Simulation summary

Compound, Symmetry, System, Theory, Remark, Result, experiment
ordered Mg0.5Cd0.5Cl, C2/m, -, rVV10, -, lowest zone-center optical phonon frequency (negative if imaginary) 16.69 1/cm, -
VNbO5, Cc, -, r²SCAN, doubtful, me* 1.98 m₀, -
O3-NaScO2, R-3m, -, HSE, -, calculated Eg^dir 6.553 eV; optical transition energy (median) 10.39 eV, -
PbTe, Cmcm, -, rev-vdW-DF2, -, volume 33.9 Å3/atom, PbTe (Fm-3m): volume = 29.18 Å³/atom (diffraction)
TlInF6, R-3, lattice parameters set to BiTlF6 values, GGA-PBEsol, doubtful: it relaxed to a cell whose proportions differ from the given one's by over 8%, compression modulus 11 GPa, -
FeGa5, I4/mcm, -, PBEsol+DMFT, -, largest paramagnetic-state d-shell local moment at long times 0.712 μB; maximum short-time (τ = 0) d-shell moment 1.821 μB; quasiparticle mass enhancement 1/Z 1.535, -
KCd2F5, Immm, -, GGA-PBEsol, -, volume 14.6 Å3/atom, -
InMg5, Amm2, -, HSEsol, -, calculated bandgap energy 0.00 eV, -
Hg2PbZn3S6, P1, lattice parameters set to Zn3CdHg2S6 values, HSE, -, compression modulus 75 GPa, -
COS, R3m, -, HSE06+D3, -, unit-cell parameter a 6.357 angstrom; c 5.886 angstrom; D_calc 1.453 g cm⁻³; mean NN distance 1.290 angstrom; shortest O–neighbor distance in the first coordination shell 1.162 angstrom; longest O–neighbour distance in the first coordination sphere 1.162 angstrom, "a = 6.21, c = 5.87 Å (F0_2, below 135 K)"
Lu3PBi2, P-3m1, "-2.25% biaxial strain in the (0001) plane, other dimensions held", revTPSS, -, "near-Fermi-level density of states (DOS, window half-width ≈ 0.2 eV) 0.241 states/eV per atom", -
MnV2Ti, Fm-3m, -, HISS, -, volume 12.7 Å3/atom, -
Bi2Ti3Sb, Cmcm, lattice parameters set to Hf3Bi2Sb values, HSE12s, -, "near-Fermi-level density of states (DOS, window half-width ≈ 0.4 eV) 0.606 states/eV per atom", -
Ga5CdFe, Ama2, -, r²SCAN, -, "near-Fermi-level density of states (DOS, window half-width ≈ 0.4 eV) 0.356 states/eV per atom", -
UCuGa, P-62m, -, LDA, -, "near-Fermi-level density of states (DOS, window half-width ≈ 0.2 eV) 2.032 states/eV per atom; spin polarization ratio near the Fermi energy 65.84 %; largest single-site spin moment (m_max) 2.082 μB", -
Au4YLa3Si4, C2/m, -, HSE, -, enthalpy of formation -0.91 eV/atom, -
Mn4P3, C2/m, lattice parameters set to Mn4As3 values, HISS, -, magnetization M 2.11 μB per atom, -
PtRh6Co, P4/mmm, -, r²SCAN, -, magnetization M 0.00 μB per atom, -
SnCr2CdO6, R3, -, HSE, -, me* 0.42 m₀, -
TiSe5, Cmcm, -, mBEEF, -, calculated bandgap energy 0.00 eV, -
FeCuCaGe2, I-4m2, under biaxial strain of +2.4% in the (001) plane, LDA, not the ground state, "near-Fermi-level density of states (DOS, window half-width ≈ 0.2 eV) 0.749 states/eV per atom; spin polarization ratio near the Fermi energy -33.71 %; largest single-site spin moment (m_max) 1.844 μB", -
Al4GaN2P3, I-4m2, "+1% strain along [001], no Poisson relaxation", r²SCAN, -, calculated Eg^dir 0.198 eV, -
LuLaO3, R-3c, -, GGA-PBEsol, -, directional harmonic mean hole mass ⟨1/mh*⟩⁻¹ 0.918 m₀, -
IrSc2, I4/mcm, -, PET-OMAD-S (machine-learned potential), without LO-TO splitting, highest-frequency Γ mode without LO–TO splitting 237 1/cm, -
Bi8Fe3Y4, P-4m2, -, GGA-PBE, -, unit-cell parameter a 4.541 angstrom; c 19.08 angstrom, -
PtNO2F6, Cmmm, uniaxial strain ε = -0.8% along [010], rev-vdW-DF2, -, magnetization M 0.10 μB per atom, -
Al4Co2Fe, I4/mmm, -, RPA@PBEsol, doubtful: it includes the strain energy of another functional's geometry, enthalpy of formation -0.34 eV/atom, -
Pd6GaTe, P4/mmm, -, GGA-PBEsol, -, compression modulus 175 GPa, -
MgCdSn2O4, Cmmm, on the lattice of MgCdZn2O4, HSE, -, "near-Fermi-level density of states (DOS, window half-width ≈ 0.2 eV) 0.193 states/eV per atom", -
ZnGeO3, Cmcm, -, HSE, doubtful, calculated bandgap energy 3.55 eV, -
ordered SnS0.75Se0.25, Pmm2, -, r2SCAN+rVV10, -, enthalpy of formation -0.51 eV/atom, -
β-Li3N, P63/mmc, -, GLLB-SC, -, directional harmonic mean hole mass ⟨1/mh*⟩⁻¹ 1.061 m₀, -